DFT results

RbAgS (space group No. 129), on the lattice of RbNaS | RPBE | calculated band gap: 0.84 eV
VRuSi (space group F-43m) | PBEsol | volume: 15.2 Å³/atom
β-magnesium chloride (space group No. 164) | PBE+D3(BJ) | lowest optical phonon at the zone centre (negative if imaginary): 159.2 cm⁻¹ | mean electronic relative permittivity: 2.876 | long-wavelength refractive index (mean over directions): 1.696 | birefringence (extraordinary less ordinary index): -0.075; vs expt.: MgCl2 (chloromagnesite): refractive index = 1.675 (at 589 nm, single value)
Sn2FeH6 (space group Fm-3m), on the lattice of Pb2FeH6 | HSE06 | calculated band gap: 0.98 eV
InGa6As7 (space group No. 160) | PBEsol | volume: 23.5 Å³/atom
chromium(III) chloride, sheet, +1.5% biaxial strain in its plane | HSE06 | ionization energy: 8.29 eV
Cd2Sn2AsP3 (space group No. 7) | HSE03 (remark: doubtful: it includes the strain energy of another functional's geometry) | energy relative to the C2 order: 32.53 meV/atom
BaCaTi2O6 (space group P4/mmm), P4/mmm order with 33% unlike pairs | LAK (remark: doubtful: it includes the strain energy of another functional's geometry) | energy relative to the Fm-3m order: -22.26 meV/atom
FeAu2CdZn4 (space group R-3m) | PET-OMat-S (machine-learned potential) | lowest optical phonon at the zone centre (negative if imaginary): 37.16 cm⁻¹
hafnium oxide (space group No. 136), on the lattice of RuO2 | PBE | calculated smallest direct gap: 4.552 eV; vs expt.: unstrained HfO2 (monoclinic, P21/c): smallest direct gap = 5.61 eV (powder, 300 K, diffuse reflectance)
GeSi5 (space group No. 51), at 4.5 GPa | GFN1-xTB (tight binding) | calculated smallest direct gap: 0.463 eV
KCu7O4 (space group No. 12) | SevenNet-l3i5 (machine-learned potential) (remark: without LO-TO splitting) | top optical phonon: 614 cm-1
CdGeNAs (space group No. 156), at 1 GPa | PBE | lattice constant a: 3.784 Å | lattice constant c: 6.391 Å | density: 5.742 g/cm³ | mean distance to the nearest neighbour: 2.108 Å | shortest distance from Cd to its first shell of neighbours: 2.277 Å | longest distance from Cd to its first shell of neighbours: 2.277 Å
willemite-II silicon nitride, +2% biaxial strain in the (001) plane, other dimensions held | SCAN | calculated smallest direct gap: 4.678 eV; vs expt.: unstrained Si3N4 (Fd-3m): band gap = 4.85 eV (powder, soft X-ray emission and absorption)
RuPtAgAl (space group No. 216) | PET-OMat-S (machine-learned potential) | volume: 15.1 Å³/atom
Al4SbAs3 (space group No. 215) | rSCAN | lowest optical phonon at the zone centre (negative if imaginary): 91.20 cm⁻¹
Zn2AsI (space group P-6m2) | PET-OMAD-S (machine-learned potential) | energy of formation: -0.14 eV/atom
Sn2HfTiO6 (space group No. 38) | PW91 | mean electron mass: 1.09 m_e
antifluorite lithium selenide (space group No. 225) | PBEsol | volume: 17.5 Å³/atom; vs expt.: volume = 18.05 Å³/atom (diffraction)
h-BN (space group P63/mmc), +3% uniaxial strain along [0001], other dimensions held | LDA | mean electron mass: 0.55 m_e
W2MoTi3Si3 (space group No. 107) | MS2 | density of states within about 0.2 eV of the Fermi level: 0.795 states/eV per atom
VMoN2 (space group No. 164) | r2SCAN (remark: doubtful: the cell's symmetry or starting geometry may have kept it from a lower structure) | density of states within about 0.4 eV of the Fermi level: 0.458 states/eV per atom
TiNb3Ru4 (space group No. 123) | PBEsol (remark: doubtful: it includes the strain energy of another functional's geometry) | energy of formation: -0.32 eV/atom
Hf3Zr4N7 (space group C2/m), +1% biaxial strain in the (100) plane | PBE | lattice constant a: 10.64 Å | lattice constant b: 3.263 Å | lattice constant c: 9.792 Å | density: 9.806 g/cm³ | mean distance to the nearest neighbour: 2.275 Å | shortest distance from N to its first shell of neighbours: 2.254 Å